compound	symmetry	system	lab value	theory	remark	result
Cd5ZnSTe5	P3m1	-	-	Stillinger-Weber (force field)	-	softest optical mode frequency at q = 0 (negative if unstable) 26.09 cm⁻¹
TaNbSi₂C₄	P3m1, trigonal	(101̄0) in-plane biaxial strain of -3%	-	PET-OMat-S (machine-learned potential)	-	cell volume per atom 12.0 Å³ per atom
Ti₃Nb₂Zn intermetallic	Cmmm, orthorhombic	in the unit cell of Ti₃Mo₂Zn	-	WC	-	D(E) averaged from about 0.2 eV below to about 0.2 eV above EF 1.242 states/eV per atom
copper gallium silicide Cu₂GaSi	P4/mmm, tetragonal	-	-	DFT-PBEsol	-	D(E) averaged from about 0.2 eV below to about 0.2 eV above EF 0.340 states/eV per atom; polarization-averaged intraband plasma energy 9.242 eV; unscreened plasma energy in the basal plane 9.686 eV; intraband plasma energy for polarisation parallel to the c axis 8.283 eV; bulk resistivity × MFP, directional mean 6.772 10⁻¹⁶ Ω m²; resistivity–mean free path product in the basal plane 6.104 10⁻¹⁶ Ω m²
ordered Ge₀.₂₅Si₀.₇₅	P2/m, monoclinic	(010) in-plane biaxial strain of -0.5%	-	DFT-HSE06	-	calculated E_gap 0.73 eV
MgGa intermetallic	Cmmm, orthorhombic	-	-	DFT (LDA)	doubtful	polarization-averaged intraband plasma energy 8.694 eV; bulk resistivity × MFP, directional mean 8.685 10⁻¹⁶ Ω m²
InGa6P7	R3m	+1% biaxial strain in the (0001) plane	-	MACE-MPA-0 (machine-learned potential)	-	softest optical mode frequency at q = 0 (negative if unstable) 40.15 cm⁻¹
RbMgH₂F	P4/mmm, tetragonal	-	-	DFT (LDA)	-	cell volume per atom 12.8 Å³ per atom
TiMoCu	P4/nmm	-	-	DFT-PBEsol	-	electrical resistivity at 300 K 12.5 micro-ohm cm
ordered ScTe₀.₅Se₀.₅	R3̄m, rhombohedral	-	-	DFT-PBEsol	without LO-TO splitting	highest Γ-point phonon frequency 257 cm⁻¹
tantalum tungsten molybdenum nitride Ta₂WMoN₄	P3m1, trigonal	-	-	PET-OMAD-S (machine-learned potential)	-	G_VRH 210.7 GPa; Hill Young's modulus EH 524.2 GPa; elastic stiffness c11 575.5 GPa; elastic stiffness c12 208.8 GPa; elastic stiffness c13 199.6 GPa; elastic stiffness c33 715.8 GPa
Al₆PAs₄Sb	P3m1, trigonal	-	-	PET-OMAD-S (machine-learned potential)	-	softest optical mode frequency at q = 0 (negative if unstable) 38.02 cm⁻¹; isotropic average of the lattice thermal conductivity tensor at 300 K 23.59 W/mK; lattice thermal conductivity perpendicular to the c axis at 300 K 28.28 W/mK; κL along the c axis at 300 K 14.22 W/mK; average κL at 300 K (isotopically pure) 23.73 W/mK
Sr₂CN₂F₂	P3̄m1, trigonal	-	-	DFT-PBEsol	doubtful: two programs disagree under PBEsol	isotropic average of the lattice thermal conductivity tensor at 300 K 5.498 W/mK; κL along the c axis at 300 K 3.966 W/mK; average κL at 300 K (isotopically pure) 5.507 W/mK
lanthanum zirconium niobium oxide LaZr₂NbO₈	I4̄, tetragonal	-	-	DFT-PBEsol	-	ΔEf -3.28 eV/atom
BaSrAsI	R3m, rhombohedral	(112̄0) in-plane biaxial strain of +1.6%	-	vdW-DF2	-	cell volume per atom 42.6 Å³ per atom
yttrium titanium indium carbide YTi₂InC	P4/mmm, tetragonal	-	-	DFT-PBEsol	-	elastic stiffness c33 260.5 GPa; elastic stiffness c44 64.42 GPa; Poisson's ratio νH in the Hill approximation 0.220; longitudinal wave speed cL in a polycrystal 6.332 km/s; transverse acoustic velocity vT in polycrystalline form 3.793 km/s; Debye characteristic temperature from elastic data 482.2 K
ordered Sn₀.₂₅Ge₀.₇₅S₂	C2/m, monoclinic	-	-	HSE06+D3(BJ)	-	calculated Eg (direct) 1.589 eV; directionally averaged hole effective mass (harmonic mean) 0.532 m_0
manganese telluride MnTe	Cmc2₁, orthorhombic	uniaxial strain ∥ [100]: +2.4%	unstrained MnTe (P63/mmc): band gap = 1.27 eV	DFT (LDA)	-	calculated E_gap 1.19 eV
LiYSSe	R3m	-	-	revPBE0	-	calculated Eg (direct) 4.548 eV
Ti₃NbZn₂ intermetallic	P4/mmm, tetragonal	-	-	BEEF-vdW	-	D(E) averaged from about 0.2 eV below to about 0.2 eV above EF 1.141 states/eV per atom
gold copper aluminum oxide AuCuAl₂O₄	P6̄m2, hexagonal	pressure: 4 GPa	-	r²SCANh	-	calculated E_gap 2.24 eV
ordered HgS₀.₂₅Te₀.₇₅	C2/m, monoclinic	-	-	mBEEF	doubtful: it includes the strain energy of another functional's geometry	ΔEf 0.01 eV/atom
Ti₂VMo₂ intermetallic	R3̄m, rhombohedral	-	-	HISS	without LO-TO splitting	highest Γ-point phonon frequency 273 cm⁻¹
Hf₅Mo intermetallic	Cmmm, orthorhombic	-	-	DFT-r2SCAN	-	softest optical mode frequency at q = 0 (negative if unstable) 52.87 cm⁻¹